Task: estimate the DFT-r2SCAN result for LiHf$_2$Cl$_6$ in #162 (at a pressure of 2 GPa).
Answer: lattice constant a 5.937 Å, lattice constant c 6.072 Å, density 5.167 g/cm³, mean distance to the nearest neighbour 2.464 Å, shortest distance from Li to its first shell of neighbours 2.447 Å and longest distance from Li to its first shell of neighbours 2.447 Å

Task: estimate the DFT-r2SCAN result for Al$_8$N$_2$P$_4$SbAs in #38.
Answer: density of states within about 0.4 eV of the Fermi level 0.040 states/eV per atom

Task: estimate the r2SCAN0 result for In$_2$PbZrO$_6$ in #146.
Answer: theoretical smallest direct gap 5.159 eV and median energy of the optical transitions 9.330 eV

Q: What does HSE06+BSE give for C2N2Te in Cmce (at 3 GPa)?
A: The binding energy of the lowest direct exciton is 1.030 eV and the refractive index at 589 nm with excitons is 2.147.

Q: What does DFT-r2SCAN give for AuCu3-type USn$_3$ (remark: not the ground state; doubtful)?
A: The bulk modulus is 61 GPa.

Task: estimate the DFT-PBEsol result for Ca$_2$MgAg$_4$Ga$_3$ in #115.
Answer: theoretical band gap 0.0 eV

Q: What does mBJ give for monoclinic HfO2 in P21/c (-1.5% biaxial strain in the (001) plane)?
A: The theoretical smallest direct gap is 5.793 eV.
In the lab, unstrained HfO2 (monoclinic, P21/c) shows a smallest direct gap of 5.61 eV (powder, 300 K, diffuse reflectance).

Q: What does WC give for Zr$_2$Mn$_6$B in #225 (all spins aligned parallel)?
A: The largest spin moment on one atom is 1.684 μB.